Simulation summary

DFT (PBEsol) gives Y3GeTe2 (#12) a mean atomic volume of 27.1 Å³ per atom. When PtGa2 (Fm-3m) is measured, the volume is 17.21 Å³/atom (diffraction). DFT (PBEsol) gives fluorite-type PtGa2 (Fm-3m) a mean atomic volume of 17.4 Å³ per atom. DFT-LDA predicts that Zn4HgS3Se2 (#44) has a mean atomic volume of 21.1 Å³ per atom. SevenNet-0 (machine-learned potential) predicts that Mo2TaTi (#63) has a mean atomic volume of 16.5 Å³ per atom. PET-OMat-S (machine-learned potential) predicts that Co6ScGe4Si2 (#191) has a mean atomic volume of 12.8 Å³ per atom. hybrid DFT (HSE06) gives Sn2CdMgPb2Se6 (#5) a mean atomic volume of 26.3 Å³ per atom. DFT (r2SCAN) gives Sc2Cu2Sn (Cmmm) a mean atomic volume of 18.2 Å³ per atom. PET-OMat-S (machine-learned potential) gives Cu3AsSe4 (Pmm2) a mean atomic volume of 22.3 Å³ per atom. DFT (PBEsol) predicts that Ir3Ge (I4/mcm) has a mean atomic volume of 14.1 Å³ per atom. hybrid DFT (HSE06) gives SnMg2GeO6 (#12) a mean atomic volume of 10.0 Å³ per atom. When LaVO4 (P21/c) is measured, the volume is 13.91 Å³/atom (diffraction). PET-OMAD-S (machine-learned potential) gives lanthanum vanadate (#125) a mean atomic volume of 13.5 Å³ per atom. SevenNet-0 (machine-learned potential) gives Cu4Au3 (#69) a mean atomic volume of 14.6 Å³ per atom. r²SCAN+D3(BJ) gives BeGeSb2 (I-42d) a mean atomic volume of 24.9 Å³ per atom. MACE-MPA-0 (machine-learned potential) gives ZnCu2IrSc4 (#166) a mean atomic volume of 17.5 Å³ per atom. DFT (PBEsol) predicts that Zn3Pt7Pd (#8) has a mean atomic volume of 14.6 Å³ per atom. r²SCAN+rVV10 gives Cr3N (P6322) a mean atomic volume of 9.9 Å³ per atom. r²SCAN+D3(BJ) predicts that RuKOCl4 (#12) has a mean atomic volume of 21.6 Å³ per atom. r²SCAN+rVV10 predicts that half-Heusler NiTiGe has a mean atomic volume of 14.7 Å³ per atom. r²SCAN+D3(BJ) predicts that TaSe2H (#8) has a mean atomic volume of 16.8 Å³ per atom. DFT (PBEsol) gives InRuCo2C (Cmmm) a mean atomic volume of 11.7 Å³ per atom. DFT (PBEsol) gives Y3Pt2PdIn2Sn (Amm2) a mean atomic volume of 20.9 Å³ per atom. DFT (PBEsol) gives RbCuH2 (Fd-3m) a mean atomic volume of 14.4 Å³ per atom. DFT (PBEsol) gives Cu3NiNb3Ti (#25) a mean atomic volume of 14.4 Å³ per atom. DFT (r2SCAN) predicts that Zn2Rh4CdGe (#123) has a mean atomic volume of 14.1 Å³ per atom. DFT (PBEsol) gives LaCd2Mg2Sr3 (#107) a mean atomic volume of 32.0 Å³ per atom. DFT (PBEsol) gives PtCo2RuAl4 (I4/mmm) a mean atomic volume of 12.5 Å³ per atom. DFT (PBEsol) gives Al8Pt2Rh3Co (#8) a mean atomic volume of 14.4 Å³ per atom. MACE-MPA-0 (machine-learned potential) predicts that SnGeSiO6 (#149) has a mean atomic volume of 9.9 Å³ per atom. As measured, Pt3Mg (P4/mmm) has a volume of 14.00 Å³/atom (diffraction). EAM (force field) gives L12 Pt3Mg a mean atomic volume of 15.6 Å³ per atom. DFT (r2SCAN) gives NiPdHf (#107) a mean atomic volume of 15.3 Å³ per atom. MACE-MPA-0 (machine-learned potential) predicts that Ge3Si3N8 (Cc) has a mean atomic volume of 11.7 Å³ per atom. MACE-MPA-0 (machine-learned potential) predicts that Sr6S5Se (#12) has a mean atomic volume of 28.4 Å³ per atom.